Simulation summary

## ZrHfC2 in P4/mmm
PBE results
mass density: 9.525 g/cm3
mean nearest-neighbor separation: 2.339 angstrom
a: 3.308 angstrom
c-axis length: 4.679 angstrom
mean Hf-site bond distance (CN = 6): 2.339 angstrom

## GaAlP2 in P-4m2
PBE results
mass density: 3.157 g/cm3
mean nearest-neighbor separation: 2.382 angstrom
a: 3.895 angstrom
c-axis length: 5.501 angstrom
mean Ga-site bond distance (CN = 4): 2.388 angstrom

## Ba4PdO6 in R-3c
PBE results
mass density: 6.386 g/cm3
mean nearest-neighbor separation: 2.327 angstrom
a: 10.31 angstrom
c-axis length: 12.75 angstrom
mean first-shell distance ⟨R⟩ for the Ba site: 2.784 angstrom

## HfRuSi2 in Pmma
PBE results
mass density: 8.896 g/cm3
mean nearest-neighbor separation: 2.533 angstrom
a: 7.611 angstrom
b-axis length: 3.008 angstrom
c-axis length: 5.474 angstrom
mean Ru-site bond distance (CN = 6): 2.508 angstrom

## LaPb2NbO6 in Pmm2
r2SCAN results
mass density: 7.061 g/cm3
mean nearest-neighbor separation: 2.083 angstrom
a: 3.980 angstrom
b-axis length: 8.000 angstrom
c-axis length: 5.482 angstrom
mean La-site bond distance (CN = 6): 2.482 angstrom

## Li2TiO3 in Immm
PBE results
mass density: 3.455 g/cm3
mean nearest-neighbor separation: 1.990 angstrom
measured: Li2TiO3 (β, C2/c): density = 3.411 g/cm³ (ceramic, biphasic sample, nominal 90 mol% Li2TiO3 in Li4SiO4, XRD Rietveld refinement)

## NiPdMn2Co4O8 in C2/m
PBE results
mass density: 6.440 g/cm3
mean nearest-neighbor separation: 1.902 angstrom
a: 9.870 angstrom
b-axis length: 5.750 angstrom
c-axis length: 6.676 angstrom
angle β between the conventional lattice vectors a and c: 119.6 °

## Pb2SSe in Pmm2
PBE results
mass density: 7.566 g/cm3
mean nearest-neighbor separation: 2.970 angstrom
a: 4.317 angstrom
b-axis length: 6.133 angstrom
c-axis length: 4.355 angstrom
smallest separation between any lead atom and another atom: 2.909 angstrom

## WMoSe4 in P-6m2
rev-vdW-DF2 results
mass density: 8.005 g/cm3
mean nearest-neighbor separation: 2.540 angstrom
a: 3.302 angstrom
c-axis length: 13.09 angstrom
mean Se-site bond distance (CN = 3): 2.540 angstrom

## NiAg in Cmmm
PBEsol results
mass density: 10.12 g/cm3
mean nearest-neighbor separation: 2.600 angstrom
a: 2.815 angstrom
b-axis length: 4.443 angstrom
c-axis length: 4.371 angstrom
mean Ni-site bond distance (CN = 14): 2.787 angstrom

## rhombohedral KNbO3 in R3m
PBEsol results
mass density: 4.659 g/cm3
mean nearest-neighbor separation: 2.073 angstrom
a: 5.657 angstrom
c-axis length: 6.946 angstrom
mean K-site bond distance (CN = 6): 2.792 angstrom
measured: KNbO3 (Amm2): density = 4.59 g/cm³ (298 K)

## CuBaGaF6 in P312
PBE results
mass density: 4.267 g/cm3
mean nearest-neighbor separation: 2.051 angstrom
a: 5.628 angstrom
c-axis length: 5.456 angstrom
mean Cu-site bond distance (CN = 6): 2.268 angstrom

## Au4InSb in R3
PBEsol results
mass density: 14.39 g/cm3
mean nearest-neighbor separation: 2.817 angstrom
a: 5.541 angstrom
c-axis length: 13.34 angstrom
mean Sb-site bond distance (CN = 16): 3.276 angstrom

## LaBiAl2O6 in Imm2
PBE results
mass density: 7.432 g/cm3
mean nearest-neighbor separation: 2.016 angstrom
a: 5.394 angstrom
b-axis length: 7.594 angstrom
c-axis length: 5.431 angstrom
mean Bi-site bond distance (CN = 5): 2.449 angstrom

## rock-salt LiCl, +2% isotropic strain within the (001) plane
r2SCAN results
mass density: 2.094 g/cm3
measured: unstrained LiCl (cubic, Fm-3m): density = 2.07 g/cm³ (298 K)

## KZnAs in P63/mmc
PBEsol results
mass density: 3.841 g/cm3
mean nearest-neighbor separation: 2.786 angstrom
a: 4.197 angstrom
c-axis length: 10.17 angstrom
mean Zn-site bond distance (CN = 3): 2.423 angstrom
measured: a = 4.23, c = 10.234 Å (diffraction)

## MnP in Pnma
PBEsol results
mass density: 6.444 g/cm3
mean nearest-neighbor separation: 2.238 angstrom
a: 5.248 angstrom
b-axis length: 2.899 angstrom
c-axis length: 5.820 angstrom
mean Mn-site bond distance (CN = 6): 2.283 angstrom
measured: density = 5.776 g/cm³ (X-ray), a = 5.91 Å (oP8, on the paper's own axes)

## WSnMo2Te8 in P3m1
rev-vdW-DF2 results
mass density: 7.909 g/cm3
mean nearest-neighbor separation: 2.837 angstrom
a: 3.554 angstrom
c-axis length: 29.09 angstrom

## Se in Pm-3m
PBE+D3(BJ) results
mass density: 6.023 g/cm3
mean nearest-neighbor separation: 2.792 angstrom
a: 2.792 angstrom
smallest separation between any selenium atom and another atom: 2.792 angstrom
measured: Se (phase not stated): density = 4.81 g/cm³ (printed as specific gravity)

## KLaIrO4 in I4mm
PBE results
mass density: 7.314 g/cm3
mean nearest-neighbor separation: 2.127 angstrom
a: 3.946 angstrom
c-axis length: 12.66 angstrom
mean K-site bond distance (CN = 9): 2.785 angstrom

## L21 TiFe2Sn, +1% isotropic strain within the (001) plane
PBEsol results
mass density: 8.585 g/cm3
mean nearest-neighbor separation: 2.595 angstrom
shortest Sn–X distance (X in the first shell): 2.595 angstrom
maximum first-shell bond length around tin: 2.595 angstrom
strain perpendicular to the (001) plane: -0.699 %

## Nb2O5 in I4/mmm
PBE results
mass density: 3.326 g/cm3
mean nearest-neighbor separation: 1.911 angstrom
a: 5.253 angstrom
c-axis length: 9.620 angstrom
mean Nb-site bond distance (CN = 5): 1.920 angstrom
measured: Nb2O5 (phase not stated): density = 4.47 g/cm³ (given as specific gravity)

## TaRu3O8 in Cmmm
PBE results
mass density: 7.667 g/cm3
mean nearest-neighbor separation: 1.975 angstrom
a: 6.610 angstrom
b-axis length: 6.729 angstrom
c-axis length: 5.962 angstrom
mean Ta-site bond distance (CN = 6): 2.011 angstrom

## Sn in Ia-3, [001] axis strained uniaxially by +2%
PBEsol results
mass density: 6.231 g/cm3
mean nearest-neighbor separation: 2.854 angstrom
shortest Sn–X distance (X in the first shell): 2.854 angstrom
maximum first-shell bond length around tin: 2.863 angstrom
mean lateral strain ε_lat: -0.612 %
measured: unstrained Sn (white tin (β, body-centred tetragonal), I41/amd): density = 7.3 g/cm³